| Crystal | Symmetry | Case | Method | Remark | Result | expt. |
|---|---|---|---|---|---|---|
| Cu2CdSnS4 | I-42m | on the lattice of Cu2CdSnSe4 | DFT-PBEsol | - | lowest optical phonon at the zone centre (negative if imaginary) 59.98 cm⁻¹ | - |
| rhombohedral Y₃InN₄ | R3̄m, no. 166 | -1.6% uniaxial strain parallel to [0001] | DFT-PBEsol | - | volume 13.7 Å³ per atom | - |
| tetragonal Ca₄Cr₃O₁₀ | I4/mmm, no. 139 | - | PBE+U | - | net moment 0.35 μB per atom | - |
| MgCoO2 | Pmn21 | - | MACE-MPA-0 (machine-learned potential) | not the ground state; without LO-TO splitting | top optical phonon 516 cm⁻¹ | - |
| VWC | Pmn21 | +1.6% uniaxial strain along [100] | DFT-PBE | - | density of states within about 0.2 eV of the Fermi level 0.534 states/eV per atom; energy relative to the unstrained cell 3.313 meV/atom; uniaxial stress, positive in tension 5.942 GPa | - |
| monoclinic Sn₃Si₅ | Pm, no. 6 | - | DFT-PBE | - | density of states within about 0.4 eV of the Fermi level 0.171 states/eV per atom | - |
| ReWS2Se2 | - | sheet, on the lattice of NbWS2Se2 | DFT-PBEsol | doubtful | work function 4.46 eV | - |
| tetragonal NiW | P4/mmm, no. 123 | +3.6% [100]/[001] shear strain | SevenNet-l3i5 (machine-learned potential) | - | energy relative to the unstrained cell 8.049 meV/atom; shear stress 5.400 GPa | - |
| WMoGe2Si2 | Cm | - | DFT (r2SCAN) | - | energy of formation -0.16 eV per atom | - |
| tetragonal AgCu₁₁Al₄ | P4̄m2, no. 115 | pressure: 6 GPa | DFT-PBE | - | lattice constant a 3.639 Å; lattice constant c 15.05 Å; density 7.620 g/cm³; mean distance to the nearest neighbour 2.573 Å; shortest distance from Ag to its first shell of neighbours 2.573 Å; longest distance from Ag to its first shell of neighbours 2.712 Å | - |
| Ti3Sn | Cmcm | - | MACE-MPA-0 (machine-learned potential) | - | volume 17.9 Å³ per atom | - |
| Sn2GeSiO8 | Cmmm | - | WC | - | computed smallest direct gap 1.364 eV | - |
| orthorhombic Ca₂AgSn | Amm2, no. 38 | -1.2% (100) biaxial strain | DFT-PBEsol | doubtful: the k-mesh, or the interpolation on it, may be too coarse | density of states within about 0.2 eV of the Fermi level 0.534 states/eV per atom; mean Fermi velocity 4.234 10⁵ m/s | - |
| orthorhombic niobium pentoxide | Pbam, no. 55 | - | DFT-PBE | doubtful: it includes the strain energy of another functional's geometry | energy relative to the I4/mmm structure -61.05 meV/atom | - |
| ilmenite-type MnNiO3 | R-3 | -0.8% biaxial strain in the (11-20) plane | PBE+U | - | computed band gap 1.67 eV | MnNiO3 (rhombohedral, R-3): band gap 2.2 eV (nanostructure, UV-visible absorption) |
| BaPb2Sn3O9 | P4/mmm | - | vdW-DF-cx | doubtful | hole mass (harmonic mean over directions) 1.337 m_e | - |
| tetragonal GaAl₃S₄ | I4̄2m, no. 121 | - | rev-vdW-DF2 | - | density of states within about 0.2 eV of the Fermi level 0.056 states/eV per atom | - |
| tetragonal Sr₂HfZrO₆ | I4/m, no. 87 | - | MACE-MPA-0+D3(BJ) (machine-learned potential) | - | lowest optical phonon at the zone centre (negative if imaginary) -84.38 cm⁻¹ | - |
| MgCd2SnS4 | P3m1 | - | PET-OMat-S (machine-learned potential) | - | energy of formation -0.71 eV per atom | - |
| tetragonal BaTi₂SnO₆ | P4/mmm, no. 123 | - | DFT-PBEsol | - | computed smallest direct gap 1.517 eV | - |
| orthorhombic Hf₂ZrCN₂ | Imm2, no. 44 | - | PET-OMAD-S (machine-learned potential) | - | energy of formation -1.69 eV per atom | - |
| cubic CeZrNi₄ | F4̄3m, no. 216 | -3% (001) biaxial strain | PET-OMat-S (machine-learned potential) | - | energy relative to the unstrained cell 13.91 meV/atom; mean in-plane stress, positive in tension -5.342 GPa | - |
| 4H-silicon carbide | - | +1.6% (0001) biaxial strain | DFT-PBEsol | - | computed smallest direct gap 3.243 eV | unstrained SiC (cubic, F-43m): smallest direct gap 6.0 eV (300 K) |
| Li4Ag2CoO4 | P42/nmc | - | DFT (r2SCAN) | - | net moment 0.27 μB per atom | - |
| WMo₂S₆ | - | two-dimensional crystal, biaxially strained in plane by +1.2% | RPBE+SOC | - | hole mass (harmonic mean over directions) 0.778 m_e | - |
| tetragonal Mg₃SeTe₂ | I4̄m2, no. 119 | - | DFT-PBEsol | - | static permittivity 7.9 | - |
| Heusler LiAg₂Sn | - | - | DFT (r2SCAN) | - | energy of formation -0.21 eV per atom | - |
| tetragonal BaSrScTaO₆ | P4₂/mmc, no. 131 | - | PW91 | - | mean electron mass 0.54 electron masses | - |
| ReMoSe4 | - | sheet | PET-OMAD-S (machine-learned potential) | - | energy of formation -0.44 eV per atom | - |
| hexagonal Al₃InN₄ | P6₃mc, no. 186 | +3% biaxial (0001) strain at constant perpendicular cell length | DFT-PBEsol | - | energy relative to the unstrained cell 26.64 meV/atom; mean in-plane stress, positive in tension 11.70 GPa | - |
| orthorhombic SnSi₃C₂Ge₂ | Pmm2, no. 25 | - | rev-vdW-DF2 | - | density of states within about 0.2 eV of the Fermi level 0.213 states/eV per atom | - |
| rhombohedral CuAl₃ | R3̄m, no. 166 | - | vdW-DF-cx | doubtful | density of states within about 0.2 eV of the Fermi level 0.412 states/eV per atom; mean Fermi velocity 9.259 10⁵ m/s | - |